First-principles data

A (010)-oriented surface of V-Ru compound V₇Ru₅ [Cmmm, #65] (12.6 Å thick) was studied in HISS, where its work function equals 4.88 eV.
A 2D sheet of niobium silver fluoride Nb₂AgF₁₂ was studied in r2SCAN+D3(BJ)-ATM, where its work function equals 8.64 eV.
A (001)-oriented surface of In-Al compound InAl₈ [I4/mmm, #139] (8.0 Å thick) was studied in HSE06, where its work function equals 4.28 eV.
Within r²SCAN, the (001) surface of AgAl [Fd-3m] (10.0 Å film) is found to have a work function of 4.40 eV.
Within LDA, a (001)-oriented surface of V-Mo-Mn compound V₆Mo₂Mn [C2/m, #12] (18.9 Å thick) is found to have a work function of 3.88 eV.
A (112̄0)-oriented surface of hafnium titanium nitride HfTiN [P3m1, #156] (9.3 Å thick) was studied in r²SCAN, where its work function equals 3.17 eV.
Within MGGAC, a (100)-oriented surface of Ca-Mg-Y compound Ca₂Mg₅Y [I4/mmm, #139] (13.3 Å thick) is found to have a work function of 3.29 eV.
Within r²SCAN, a (100)-oriented surface of Hf₂CN [P4/nmm, #129] (4.8 Å thick) is found to have a work function of 3.43 eV.
A (110)-oriented surface of W-Pt-Cu compound WPt₂Cu [P4/mmm, #123] (5.9 Å thick) was studied in SOGGA, where its work function equals 5.00 eV.
Within PBEsol, a thin film exposing the (110) face of Ti-Mn-Ir-Zn compound TiMnIrZn (thickness ≈ 8 Å, Zr substituted for the outermost Ti) is found to have a work function of 4.36 eV.
The (11-20) surface of RuCo2PtAl4 [R-3m] (10.3 Å film) was studied in r²SCAN, where its work function equals 4.89 eV.
A (010)-oriented surface of Y₆N₅F [C2/m, #12] (10.3 Å thick) was studied in PBEsol, where its work function equals 2.95 eV.
A (101̄1)-oriented surface of Ba-Mg-Ag-Ga compound BaMg₂Ag₂Ga₂ [R3̄m, #166] (11.6 Å thick) was studied in optPBE-vdW, where its work function equals 3.68 eV.
A (112̄0)-oriented surface of Sr-Mg-Pd compound SrMgPd₂ [R3̄m, #166] (9.0 Å thick) was studied in r2SCAN+rVV10, where its work function equals 3.52 eV.
Within AM05, the (101) surface of Ni3AuZn2 [P4/mmm] (8.0 Å film) is found to have a work function of 3.85 eV.
Within r²SCAN, a thin film exposing the (001) face of Au-Cu-In compound Au₆Cu₅In (thickness ≈ 13 Å, indexed as {110} in the underlying cubic cell, Pt substituted for the outermost Au) is found to have a work function of 5.08 eV.
Within SOGGA, a (101)-oriented surface of Ag-Cu compound AgCu₉ [P4/m, #83] (12.2 Å thick) is found to have a work function of 4.39 eV.
A thin film exposing the (101̄0) face of Mg-Cu compound Mg₅Cu (film thickness ca. 9 Å, Miller–Bravais indices {11-20} in the hexagonal parent, Zn substitution at the outermost Mg positions) was studied in TM, where its work function equals 4.14 eV.
A (101̄0)-oriented surface of Mg-Y-Zn-Al compound Mg₃Y₃Zn₂Al [P6̄2m, #189] (19.7 Å thick) was studied in LDA, where its work function equals 3.34 eV.
Within HSE06, a (100)-oriented surface of nickel zirconium germanide Ni₂ZrGe₂ [P4/nmm, #129] (7.6 Å thick) is found to have a work function of 4.10 eV.
Within LDA, a (110)-oriented surface of Pd-Al compound Pd₇Al₃ [C2/m, #12] (15.4 Å thick) is found to have a work function of 4.86 eV.
Within HSE06, the (110) surface of Ca4Al2N [I41/amd] (8.5 Å film) is found to have a work function of 2.75 eV.
A (112̄0)-oriented surface of Sr-Mg-Zn compound Sr₂MgZn [R3m, #160] (9.5 Å thick) was studied in HSE06, where its work function equals 2.88 eV.
A (010)-oriented surface of lead tin sulfide PbSnS₂ [C2/m, #12] (10.3 Å thick) was studied in LDA, where its work function equals 4.41 eV. In the lab, Sn0.5Pb0.5S (alloy, orthorhombic layered (SnS type), Pnma) shows a work function of 4.2 eV (film, (100) face, UPS).